{"formula": "HgMg3S2Te2", "sg": "P3m1", "case": "(11-20) surface, 8.6 Å film", "xc": "GGA-PBEsol", "electron affinity [eV]": 3.68}
{"formula": "CdSnF6", "sg": "R-3", "case": "under +1.2% of biaxial strain in the (0001) plane", "expt.": "unstrained CdSnF6 (R-3): a = 5.37, c = 14.47 Å (diffraction)", "xc": "GGA-PBEsol", "lattice constant a [Å]": 5.410, "lattice constant c [Å]": 14.69}
{"formula": "SiC", "sg": "C2/m", "case": "(100) surface, 5.0 Å film", "expt.": "SiC (phase not stated): mean surface energy 2.8 J/m² (ceramic)", "xc": "r²SCAN", "surface energy [J/m2]": 1.91}
{"formula": "RhNiPb₄", "sg": "I422", "xc": "GGA-PBE", "volume [Å³/atom]": 22.6}
{"formula": "(110)-oriented FeTi₂S₄ surface", "sg": "C2/m", "case": "9.5 Å thin film", "xc": "LDA", "remark": "doubtful", "density of states within about 0.2 eV of the Fermi level [states/eV per atom]": 0.718}
{"formula": "(001)-oriented ordered WGe₀.₅Si₁.₅ surface", "sg": "Imma", "case": "12.0 Å thin film", "xc": "GGA-PBE", "density of states within about 0.2 eV of the Fermi level [states/eV per atom]": 0.548}
{"formula": "(001)-oriented PbCl2-type CaF₂ surface", "case": "10.4 Å thin film", "expt.": "CaF2 (Fm-3m): ionisation energy 11.96 eV (printed as work function, counted from valence band top)", "xc": "GGA-PBEsol", "ionization energy [eV]": 7.76}
{"formula": "alpha-Ga₂O₃", "expt.": "band gap 5.1 eV (α, corundum)", "xc": "HSE06@PBE", "calculated band gap [eV]": 4.41}
{"formula": "InSb", "case": "(110) slab, approx. thickness 11 Å, As instead of the outermost Sb", "xc": "LDA", "mean distance to the nearest neighbour [Å]": 2.705, "height between the outermost atoms [Å]": 9.197, "distance from a replaced site to the nearest atom of the rest of the film [Å]": 2.629}
{"formula": "In2GaAl2As5", "sg": "R3m", "xc": "r²SCAN", "formation energy [eV/atom]": -0.47}
{"formula": "Bi₂O₂Se", "sg": "I4/mmm", "case": "neutral vacancy on the Se sublattice, 25-atom cell, chemical potentials of the pure elements", "xc": "GGA-PBEsol", "formation energy [eV]": 2.67}
{"formula": "(100)-oriented TiAl3-type VPd₃ surface", "case": "5.7 Å thin film", "xc": "PBE+rVV10L", "work function [eV]": 4.68}
{"formula": "ordered Ga₀.₆Al₀.₄As₀.₈Sb₀.₂", "sg": "Imm2", "xc": "PBE0", "calculated smallest direct gap [eV]": 1.786}
{"formula": "Cd₄Zn₂S₃Se₃", "sg": "P3m1", "case": "neutral native Zn interstitial, 36-atom cell, chemical potentials of the pure elements", "xc": "PET-OMat-S (machine-learned potential)", "formation energy [eV]": 1.74}
{"formula": "(111)-oriented CoCu₂ surface", "sg": "Fm3̄m", "case": "9.6 Å thin film", "xc": "GGA-PBE", "remark": "doubtful: the cells may differ in a second way, such as a distortion that only some of them made, so their differences needn't come from the stated change", "work function [eV]": 4.24}
{"formula": "(112̄0)-oriented Mg₂AsI surface", "sg": "R3m", "case": "8.8 Å thin film", "xc": "LAK", "ionization energy [eV]": 5.30}
{"formula": "HfTi4N5", "sg": "I4/m", "case": "(001) surface, 6.5 Å film", "xc": "GGA-PBEsol", "remark": "doubtful: it includes the strain energy of another functional's geometry", "surface energy [J/m2]": 1.64}
{"formula": "Ca2N", "sg": "R-3m", "xc": "GGA-PBEsol", "formation energy [eV/atom]": -0.86}
{"formula": "SiGe", "sg": "R-3m", "case": "(11-20) surface, 7.9 Å film, hydrogen-capped", "expt.": "Si0.5Ge0.5 (alloy, amorphous): optical gap 1.43 eV (film, hydrogenated a-Si,Ge:H, about 50 at.% Ge, magnetron sputtered, Tauc plot)", "xc": "GGA-PBEsol", "calculated band gap [eV]": 1.04}
{"formula": "ordered In₀.₅Al₀.₅N", "sg": "P3m1", "expt.": "In0.5Al0.5N (alloy, wurtzite, P63mc): optical gap 2.56 eV (film, sputtered on sapphire, degenerate n-type 10^20-10^21 cm-3, Burstein-Moss shifted)", "xc": "WC", "calculated widest gap near the Fermi level [eV]": 1.044, "calculated gap between filled and empty levels [eV]": 1.044}
{"formula": "Pt4NiPdSi3", "sg": "Pm", "xc": "GGA-PBE", "density [g/cm³]": 13.39, "mean distance to the nearest neighbour [Å]": 2.411, "lattice constant a [Å]": 6.363, "lattice constant b [Å]": 3.550, "lattice constant c [Å]": 6.457, "β of the conventional cell [°]": 118.9}
{"formula": "(112̄0)-oriented ordered Hf₀.₅Zr₀.₅ surface", "sg": "P6̄m2", "case": "9.7 Å thin film", "xc": "GGA-PBE", "work function [eV]": 3.16}
{"formula": "ZrSnS₄", "sg": "P2/m", "case": "atomically thin sheet, 2 layers thick", "xc": "LDA", "electron affinity [eV]": 6.65}
{"formula": "(112̄0)-oriented Ge₅Si surface", "sg": "P3m1", "case": "H-terminated 4.0 Å slab", "xc": "LDA", "ionization energy [eV]": 5.07}
{"formula": "Pd2NiIr5Si8", "sg": "Cm", "xc": "MACE-MPA-0 (machine-learned potential)", "bulk modulus [GPa]": 184}
{"formula": "perovskite CsCdF₃", "case": "In incorporated on the Cd sublattice, 1 of 8 replaced", "xc": "GGA-PBEsol", "lattice constant a [Å]": 4.476, "change in volume per atom [%]": 0.877}
{"formula": "(001)-oriented WMo₂Si₆ surface", "sg": "Immm", "case": "19.2 Å thin film", "xc": "GGA-PBEsol", "mean distance to the nearest neighbour [Å]": 2.570, "distance between the film's outermost nuclei [Å]": 17.49, "shortest distance between two atoms [Å]": 2.503}
{"formula": "W₆Ta", "sg": "P1̄", "xc": "GGA-PBEsol", "calculated band gap [eV]": 0.00}
{"formula": "(0001)-oriented Ni₂In₃ surface", "sg": "P3̄m1", "case": "15.8 Å thin film", "xc": "PW91", "remark": "doubtful: it includes the strain energy of another functional's geometry", "surface energy [J/m2]": 0.96}
{"formula": "(112̄0)-oriented CaCN₂ surface", "sg": "R3̄m", "case": "7.4 Å thin film", "xc": "LDA", "remark": "doubtful: it includes the strain energy of another functional's geometry", "surface energy [J/m2]": 0.82}
{"formula": "(100)-oriented AlTaO₄ surface", "sg": "I4̄m2", "case": "7.6 Å thin film", "xc": "LDA", "mean distance to the nearest neighbour [Å]": 1.853, "distance between the film's outermost nuclei [Å]": 6.067, "shortest distance between two atoms [Å]": 1.791}
{"formula": "(001)-oriented IrCoSi₂ surface", "sg": "P2₁", "case": "9.2 Å thin film", "xc": "SevenNet-0 (machine-learned potential)", "surface energy [J/m2]": 0.69}